KScZr2O6 (space group Pmm2)
functional: MACE-MPA-0 (machine-learned potential)
enthalpy of formation: -3.14 eV per atom

Cu2GaInO4 (space group P-3m1)
functional: SevenNet-0+D3(BJ) (machine-learned potential)
remark: without LO-TO splitting
maximum zone-center phonon frequency (no LO-TO splitting): 739 cm^-1

Cu2InAlO4 (space group C2/m), +1% equibiaxial strain in (001)
functional: DFT (r2SCAN)
calculated smallest direct gap: 1.424 eV

TiW (space group Cmmm)
functional: PET-OMat-S (machine-learned potential)
remark: without LO-TO splitting
maximum zone-center phonon frequency (no LO-TO splitting): 211 cm^-1

rock-salt NaH
functional: r2SCAN+D3(BJ)-ATM
remark: without LO-TO splitting
maximum zone-center phonon frequency (no LO-TO splitting): 567 cm^-1
expt.: highest zone-centre phonon 500.3 cm⁻¹ (powder, zone-centre TO phonon)

Hf3ZrO8 (space group Amm2), -0.5% uniaxial strain along [001]
functional: DFT (PBE)
atomic volume: 11.3 Å³/atom

YSc6InN8 (space group Pm)
functional: DFT (LDA)
atomic volume: 11.5 Å³/atom

CsRbSr2Cl6 (space group Amm2), -0.5% equibiaxial strain in (001)
functional: HSE06@PBE
calculated smallest direct gap: 6.631 eV

tetrataenite (NiFe), under +5.4% shear between [110] and [001]
functional: WC
calculated band gap E_g: 0.00 eV

bct Sn (space group I4/mmm), -2.4% biaxial strain in the (110) plane
functional: DFT (r2SCAN)
remark: doubtful
strain energy per atom: 5.811 meV per atom

GeSi4C4Sn (space group R3m), -0.8% equibiaxial strain in (0001)
functional: DFT (PBE)
atomic volume: 13.2 Å³/atom

Ge2Si3C3Sn2 (space group P3m1)
functional: SCAN
N(E) within ~0.2 eV of E_F: 0.194 states/eV per atom

Ba2MnReSb4 (space group I-4m2), +0.75% uniaxial strain along [110]
functional: DFT (PBE)
atomic volume: 29.5 Å³/atom

hexagonal La2O3, -3% equibiaxial strain in (0001)
functional: PET-MAD-S 1.6+D3(BJ) (machine-learned potential)
atomic volume: 15.7 Å³/atom
expt.: unstrained La2O3 (Ia-3): volume 18.62 Å³/atom (diffraction)

Sn2GeSiO8 (space group Cmmm)
functional: PBE0@PBE
calculated band gap E_g: 4.01 eV

CaFCl (space group F-43m)
functional: PET-OMAD-S (machine-learned potential)
remark: without LO-TO splitting
maximum zone-center phonon frequency (no LO-TO splitting): 260 cm^-1

Pt6ZnSn (space group P4/mmm), [001] axis strained uniaxially by -1.2%
functional: DFT (PBE)
atomic volume: 15.9 Å³/atom

CdZn3S3Se (space group Cm), +0.8% equibiaxial strain in (001)
functional: DFT (r2SCAN)
softest optical mode frequency at q = 0 (negative if unstable): 52.91 cm^-1
orientationally averaged electronic relative permittivity ε_r,∞: 5.632
mean long-wavelength refractive index: 2.373

GeSi3O8 (space group Cmmm), -1.6% biaxial strain in the (001) plane
functional: rigid-ion Morse (force field)
atomic volume: 8.5 Å³/atom

Hf2VNbN4 (space group P-6m2)
functional: DFT (r2SCAN)
ρ_calc: 10.92 g cm⁻³
mean nearest-neighbour distance: 2.181 Å
a: 3.000 Å
cell length c: 10.86 Å
mean distance d_avg of the 6 nearest atoms from the V site: 2.133 Å

LiNbP2 (space group R-3m)
functional: PET-MAD-S 1.6 (machine-learned potential)
atomic volume: 17.0 Å³/atom

InBi (space group R-3m)
functional: DFT (PBE)
N(E) within ~0.2 eV of E_F: 0.608 states/eV per atom
average v_F: 10.71 10⁵ m/s
total energy with respect to the F-43m structure: 63.33 meV per atom

In2S2Se (space group Cc)
functional: RPBE
calculated band gap E_g: 0.18 eV

SnS, nanosheet, uniaxial strain ε_xx = +3.2%, x ∥ shortest lattice vector
functional: DFT (PBEsol)
a: 4.169 Å
cell length b: 4.011 Å
mean nearest-neighbour distance: 2.550 Å
thickness between the outermost atoms: 2.790 Å
shortest S–X distance (X in the first shell): 2.550 Å
longest S–neighbour distance in the first coordination sphere: 2.831 Å